compound, symmetry, system, method, remark, result, expt.
orthorhombic Ga1 In1 Sb2, C222, -, SevenNet-l3i5 (machine-learned potential), -, volume 26.2 Å³/atom, -
Mg4RhAu3, Im-3m, -, PET-OMAD-S (machine-learned potential), -, volume 16.4 Å³/atom, -
trigonal Mg1 Se2 Zn1, P3m1, -, SevenNet-l3i5 (machine-learned potential), -, bulk modulus 48 GPa, -
cubic double perovskite Ba2MgWO6, -, at 2.5 GPa, HSE06@PBE, -, calculated band gap 4.72 eV, -
ZnHgS2, P-4m2, -, GGA-PBE, -, volume 23.4 Å³/atom, -
NiGa2, P-3m1, -, r²SCAN, -, calculated band gap 0.00 eV, -
cubic In1 N1 Ni3, Pm-3m, lattice fixed to that of Ni3CdN, PBE+rVV10L, -, density of states within about 0.2 eV of the Fermi level 0.370 states/eV per atom; largest spin moment on one atom 0.000 μB, -
beta-cristobalite SiO2, I-42d, (001) in-plane biaxial strain of +2%, GGA-PBEsol, -, lattice constant a 5.102 Å; lattice constant c 7.306 Å; density 2.098 g/cm³; mean distance to the nearest neighbour 1.620 Å; shortest distance from O to its first shell of neighbours 1.620 Å; longest distance from O to its first shell of neighbours 1.620 Å, "unstrained SiO2 (tridymite, orthorhombic): density 2.27 g/cm³; unstrained SiO2 (β-cristobalite, I-42d): a = 5.07, c = 7.17 Å"
tetragonal Be1 S2 Zn1, P-4m2, uniaxial strain ε = -3.6% along [001], MACE-MPA-0 (machine-learned potential), -, "energy relative to the unstrained cell 5.125 meV/atom; uniaxial stress, positive in tension -2.547 GPa", -
B2NP, I-42d, +1% biaxial strain in the (110) plane, HSE06@PBE, -, calculated band gap 3.31 eV, -
WV2, Fd-3m, -, GGA-PBE, -, volume 14.2 Å³/atom, -
Na, P63/mmc, -, PET-OMAD-S (machine-learned potential), -, elastic constant C44 2.73 GPa; Poisson's ratio (Hill average) 0.347; longitudinal speed of sound in a polycrystal 3.341 km/s; transverse speed of sound in a polycrystal 1.618 km/s; elastic Debye temperature 163.3 K, "Debye temperature 159 K (hcp, calorimetric); Na (Im-3m): longitudinal speed of sound 3310 m/s, or 3.31 km/s (293 K), transverse speed of sound 1620 m/s; Na (bcc, Im-3m): Poisson's ratio 0.32 (polycrystal, derived from measured elastic moduli)"
cubic ZrC, -, at 6 GPa, GGA-PBEsol, without LO-TO splitting, highest zone-center phonon frequency 463 cm-1, "ZrC (Fm-3m) at ambient pressure: zone-centre TO phonon 13 THz (zone-centre optical mode, TO and LO not distinguished)"
rocksalt SrTe, -, at 1 GPa, GGA-PBEsol, -, lattice constant a 6.543 Å; density 5.104 g/cm³; mean distance to the nearest neighbour 3.271 Å; shortest distance from Te to its first shell of neighbours 3.271 Å; longest distance from Te to its first shell of neighbours 3.271 Å; change in volume -2.575 %, "SrTe (NaCl type, Fm-3m) at ambient pressure: a = 6.66 Å (298 K); SrTe (rock-salt, Fm-3m) at ambient pressure: density 4.83 g/cm³"
beta1-Cu3Al, -, -, PET-MAD-S 1.6 (machine-learned potential), -, volume 12.0 Å³/atom, -
fluorite-type PtGa2, -, under +1.12% shear between [110] and [001], GGA-PBE, -, density of states within about 0.2 eV of the Fermi level 0.419 states/eV per atom; mean Fermi velocity 9.851 10⁵ m/s; energy relative to the unstrained cell 0.220 meV/atom; shear stress 0.333 GPa, -
Li2PdH2, I4/mmm, -, GGA-PBEsol, -, volume 9.6 Å³/atom, -
tetragonal Cd2 S1 Se1, P-4m2, "-2.4% (001) biaxial strain, out-of-plane dimension fixed", Stillinger-Weber (force field), -, "energy relative to the unstrained cell 13.15 meV/atom; mean in-plane stress, positive in tension -3.493 GPa", -
rhombohedral C1 Mg1 N2, R-3m, (0001) in-plane biaxial strain of +1.2%, GGA-PBEsol, -, hole mass (harmonic mean over directions) 1.195 m_e; shear modulus (Hill average) 26.66 GPa; Young's modulus (Hill average) 73.14 GPa; elastic constant C11 136.2 GPa; elastic constant C12 40.35 GPa, -
rocksalt CaTe, Fm-3m, -, LDA, without LO-TO splitting, highest zone-center phonon frequency 171 cm-1, -
B4 ZnO, -, at 4 GPa, GGA-PBEsol, -, shear modulus (Hill average) 36.04 GPa; Young's modulus (Hill average) 100.8 GPa; elastic constant C11 215.5 GPa; elastic constant C12 146.5 GPa; elastic constant C13 132.3 GPa, "ZnO (P63mc) at ambient pressure: shear modulus 45.5 GPa (298 K, isotropic average from single-crystal elastic constants), C13 104.6 GPa (bulk); ZnO (hexagonal, P63mc) at ambient pressure: Young's modulus 122 GPa (polycrystal, 293 K); ZnO (wurtzite, P63mc) at ambient pressure: C11 207 GPa (298 K); ZnO (zincite, P63mc) at ambient pressure: C12 121.1 GPa (single crystal, 298 K)"
rhombohedral Al1 B1 Sb2, R3m, -, LDA, -, density of states within about 0.2 eV of the Fermi level 0.068 states/eV per atom, -
rhombohedral Ca2 N1, R-3m, at 1 GPa, GGA-PBE, -, "density of states within about 0.2 eV of the Fermi level 0.295 states/eV per atom; mean Fermi velocity 4.695 10⁵ m/s; Drude plasma energy (mean over directions) 2.745 eV; Drude plasma energy (in the basal plane) 3.286 eV; Drude plasma energy (along c) 1.006 eV; resistivity times mean free path, ρλ (mean over directions) 31.09 10⁻¹⁶ Ω m²", Ca2 N1 (R-3m) at ambient pressure: plasma energy 2.78 eV (Drude-Lorentz fit to reflectivity)
tetragonal C1 Ge2 Si1, P-4m2, (001) in-plane biaxial strain of +1.5%, PET-OMat-S (machine-learned potential), -, "energy relative to the unstrained cell 3.872 meV/atom; mean in-plane stress, positive in tension 2.548 GPa", -